compound  symmetry  case  functional  remark  volume per atom [A^3/atom]  lab value
C6H4ClNO  P21, no. 4  at 1.5 gigapascals  HSE06+D3(BJ)  -  10.4  -
Al3RhW2  R-3m, no. 166  -  PBEsol  -  14.3  -
Sr2FePbO6  I4/m  -  r²SCAN  not the ground state  13.1  -
MnFe5Al4  P4/mmm  -  PET-OMat-S (machine-learned potential)  -  11.6  -
ordered Mg0.5Hg0.25Zn0.25S  R3m, no. 160  R3m-type order, 30% pairs of dissimilar atoms  PET-OMat-S (machine-learned potential)  -  23.3  -
GaBN2  P-4m2, no. 115  [110] axis strained uniaxially by +2%  SCAN+rVV10  -  8.4  -
ordered Al2SiSe0.5S0.5  C2, no. 5  -  r²SCAN  -  22.5  -
Sn5Fe  I4/mcm, no. 140  -  r²SCAN  -  24.3  -
Hg3PbS2Se2  Pmm2, no. 25  chemically ordered, Amm2  PBEsol  -  29.3  -
Ba2HgSbBi  Cmc21, no. 36  (001) in-plane biaxial strain of -0.75%  PBEsol  -  37.1  -
Li4Pt5  I4/mmm, no. 139  -  PET-OMat-S (machine-learned potential)  -  14.7  -
Au2U  P6/mmm, no. 191  -  LDA  not the ground state  18.9  volume 20.31 Å³/atom (diffraction)